When K6Po2Te (Immm) is calculated with r²SCAN+rVV10, the mass density is 3.09 g/cc, the formation energy with respect to competing phases is 4 meV atom⁻¹ and the atomisation energy per atom is 2.55 eV atom⁻¹. When MnH2CPO6 (C2/m) is calculated with r²SCAN+U, the net magnetization is 0.0 μB/atom. We ran r²SCAN+rVV10 on Cl5Cs3Zn (P2221) and found that its calculated direct band gap is 5.26 eV. When PdSb2Ti5 (P-4m2) is calculated with r²SCAN, the net magnetization is 0.0 μB/atom. When orthorhombic Cl3CsPb (Pnma) is calculated with r²SCAN+rVV10, the shear elastic modulus is 8 GPa and the elastic modulus (E) is 21 GPa. Experiment gives Cl3CsPb (cubic perovskite, Pm-3m) a shear modulus of 5.67 GPa (323 K, Hill average of single-crystal constants, pulse ultrasonic elastic constants). We ran r²SCAN on zeta-Nb2O5 and found that its calculated direct band gap is 3.19 eV. In the lab, Nb2O5 (orthorhombic T-phase, Pbam) shows a band gap of 3.42 eV (powder, UV-vis spectroscopy). We ran GGA-PBE on ErOs3Si2 (Imma) and found that its average volume per atom is 16 Å³ per atom. When O6Pb2SbY (Fm-3m) is calculated with r²SCAN, the mass density is 8.28 g/cc, the formation energy with respect to competing phases is 66 meV atom⁻¹ and the atomisation energy per atom is 4.95 eV atom⁻¹. We ran r²SCAN on BeH6Li2Mg (P-1) and found that its net magnetization is 0.0 μB/atom. When Rb2S7Sb4 (P21/c) is calculated with r²SCAN+rVV10, the mass density is 4.00 g/cc, the formation energy with respect to competing phases is 6 meV atom⁻¹ and the atomisation energy per atom is 3.31 eV atom⁻¹. We ran r²SCAN+D4 on BrClI6 (P1) and found that its average volume per atom is 41 Å³ per atom. When double perovskite LiO6ReSr2 (I4/m) is calculated with GGA-PBE, the mass density is 6.13 g/cc and the atomisation energy per atom is 5.51 eV atom⁻¹. When Mo5Se3Te7 (Cm) is calculated with r²SCAN+rVV10, the enthalpy of formation is -0.4 eV atom⁻¹. We ran r²SCAN on ReTa3 (Fm-3m) and found that its mass density is 17.91 g/cc, its atomisation energy per atom is 8.10 eV atom⁻¹ and its density of states at the Fermi energy is 0.74 per eV per atom. We ran r²SCAN+U on AgCrF3 (C2/c) and found that its enthalpy of formation is -2.1 eV atom⁻¹. When B4HfV (P6/mmm) is calculated with r²SCAN, the K_0 is 272 GPa.